First-principles data

| Formula | Symmetry | Method | Cell volume per atom [Å³/atom] | measured |
|---|---|---|---|---|
| rhombohedral AlIn₄N₂As₃ | R3m, no. 160 | DFT-LDA | 21.1 | - |
| trigonal Sn₂TiS₆ | P3̄1m, no. 162 | HSE06+D3(BJ) | 20.8 | - |
| tetragonal InAu₂Cu | P4/mmm, no. 123 | DFT (PBEsol) | 16.6 | - |
| L12 SnNi₃ | - | HISS | 12.3 | volume 13.03 Å³/atom (diffraction) |